AlSb in F-43m, (110) surface, 19.6 Å film; WC; electron affinity: 4.29 eV [observed: electron affinity 3.65 eV (single crystal, (110) face, photoelectric threshold minus gap)]
CuInO$_2$ in No. 194, N substitutional on O, 6.25% N; DFT (LDA); computed widest gap near the Fermi level: 0.545 eV; computed gap between filled and empty levels: 0.000 eV
CoPdSi$_2$ (100) in No. 4, 9.3 Å film; DFT-PBEsol; density of states within about 0.2 eV of the Fermi level: 0.453 states/eV per atom
Rb$_2$SiF$_6$ in No. 225; SevenNet-l3i5 (machine-learned potential); volume: 17.6 Å³/atom
Li$_3$SbTe$_4$ in No. 215, As substitutional on Te, 1 in 16; hybrid DFT (HSE06); computed gap between filled and empty levels: 0.985 eV; net spin moment of the cell: 1 μB; largest spin moment on one atom: 0.353 μB
Fe$_2$CoAu (110) in No. 47, 6.5 Å film; DFT (LDA); density of states within about 0.2 eV of the Fermi level: 1.090 states/eV per atom; largest spin moment on one atom: 2.812 μB
SnGeO$_4$ (010) in No. 65, 13.3 Å film; HSE06@PBE; ionization potential: 8.81 eV
wurtzite ZnS in No. 186; DFT-PBEsol; volume: 19.2 Å³/atom [observed: volume 19.81 Å³/atom (diffraction)]
CsI$_3$ in No. 62, S substitutional on I (4-fold site), 1 in 24; HSE06@PBE; computed widest gap near the Fermi level: 1.298 eV; computed gap between filled and empty levels: 0.936 eV; net spin moment of the cell: 1 μB; largest spin moment on one atom: 0.185 μB [observed: undoped CsI3 (Pnma): band gap 1.79 eV (single crystal)]
RuCuAl in No. 69, neutral Ru-on-Cu antisite, 24-atom cell, from the pure elements; DFT-PBEsol; formation energy: 0.56 eV
HfTiSi$_4$ in No. 22; MACE-MPA-0 (machine-learned potential) (remark: without LO-TO splitting); highest zone-center phonon: 334 cm-1
LaIr$_3$ in No. 166; WC; density of states within about 0.4 eV of the Fermi level: 0.897 states/eV per atom
BiSbSTe$_2$ in No. 160; MACE-MPA-0+D3(BJ) (machine-learned potential) (remark: without LO-TO splitting); highest zone-center phonon: 214 cm-1
CuCrS2 in R3m; DFT-PBEsol; largest spin moment on one atom: 2.816 μB [observed: ordered moment 2.37 μB (for Cr, by neutron diffraction)]
Rh in Fm-3m, (311) surface, 9.1 Å film; BLYP; density of states within about 0.2 eV of the Fermi level: 1.768 states/eV per atom
HfPtS$_4$ in No. 10; DFT-PBEsol (remark: doubtful: the cell's symmetry or starting geometry may have kept it from a lower structure); electron effective mass: 0.42 m_e
Zn$_4$SSe$_2$Te (11$\bar{2}$0) in No. 156, 10.0 Å film; DFT-PBEsol; surface energy: 0.28 J/m2
monoclinic Cr$_5$Te$_8$ in No. 12; DFT-PBEsol; mean distance from Te to its 3 nearest neighbours: 2.693 Å
rocksalt CsI (110), 13.9 Å film; DFT-PBEsol; electron affinity: 1.64 eV [observed: CsI (Pm-3m): electron affinity 0.1 eV]
HfZrSnSe$_6$ in No. 149; PBE+D3(BJ); formation energy: -0.95 eV/atom
α-Bi$_2$Te$_3$, two-dimensional crystal, 2 layers; r²SCAN+rVV10; ionization potential: 5.29 eV [observed: Bi2Te3 (R-3m): ionisation energy 5.3 eV (photoemission threshold)]
La$_3$In in No. 225; DFT-PBE; density: 6.696 g/cm³; mean distance to the nearest neighbour: 3.498 Å; lattice constant a: 8.079 Å; mean distance from La to its 8 nearest neighbours: 3.498 Å
Sn2S2SeTe in P3m1, under +1% of biaxial strain in the (0001) plane (on the ordered crystal's own axes); PBE+D3(BJ); density of states within about 0.4 eV of the Fermi level: 0.247 states/eV per atom
zincblende GaP (110), 13.5 Å film; DFT-PBEsol; electron affinity: 4.46 eV [observed: electron affinity 3.74 eV ((110) face, photoemission ionisation energy less the band gap)]